First-principles data

* MoO3 (Cc, monoclinic): r2SCAN volume 17.1 A^3/atom [lab value: MoO3 (Pnma): volume = 12.68 Å³/atom (293 K, diffraction)]
* SrCu16Be7Si8Te32 (P-42m, tetragonal): HSEsol volume 25.2 A^3/atom
* Li3Nb6O11 (P-3m1, trigonal): r2SCAN volume 11.6 A^3/atom
* Sr3(BO3)P (P63/mmc, hexagonal): r2SCAN volume 19.1 A^3/atom [lab value: volume = 19.02 Å³/atom (diffraction)]
* Y2Th4SnSe12 (Pm, monoclinic): r²SCAN+rVV10 volume 25.6 A^3/atom
* Hg3(BF4)2F4 (P63, hexagonal): HSE06+D3 volume 13.7 A^3/atom
* Gd2O3 (R-3m, rhombohedral): r2SCAN volume 14.2 A^3/atom [lab value: Gd2O3 (Ia-3): volume = 15.70 Å³/atom (diffraction)]
* NiV2O6 (C2/c): r²SCAN+U volume 13.1 A^3/atom [lab value: NiV2O6 (P-1): volume = 10.88 Å³/atom (diffraction)]
* PtGeS (Pca21, orthorhombic): r2SCAN volume 17.1 A^3/atom
* CaHg2Cd2O4(OH)Cl (P63mc): HSE06+D3 volume 16.1 A^3/atom
* HfZrTiN3 (P3112, trigonal): r2SCAN volume 11.2 A^3/atom
* MnVW4Se12 (Amm2, orthorhombic): r²SCAN+rVV10 volume 20.3 A^3/atom
* Pt3Ga2Si4 (P-3m1, trigonal): r2SCAN volume 16.3 A^3/atom
* Ga2Al2Sb3As (P-4m2, tetragonal): r²SCAN+rVV10 volume 27.1 A^3/atom
* Hf5N4 (I4/m, tetragonal): r2SCAN volume 12.8 A^3/atom
* Zn4PdO6 (C2/m, monoclinic): HSE06 volume 10.8 A^3/atom
* Nb6SiS14 (P1, triclinic): r²SCAN+rVV10 volume 19.8 A^3/atom
* W3Mo3Re2Si16 (Pmmm, orthorhombic): r2SCAN volume 13.3 A^3/atom
* ZnSc2Se4 (Pnma): r²SCAN+rVV10 volume 23.5 A^3/atom
* CsAlAs4 (Pnma, orthorhombic): HSE06 volume 28.3 A^3/atom
* Sn2(OH)Cl2F3 (P1, triclinic): r²SCAN+rVV10 volume 17.1 A^3/atom
* Mg22Ti6O27 (P2/m): r2SCAN volume 9.5 A^3/atom
* KLiAgSbS4 (P-421m, tetragonal): r²SCAN+rVV10 volume 24.1 A^3/atom
* Hf2Zr5InC6Sb (P3m1, trigonal): r2SCAN volume 15.1 A^3/atom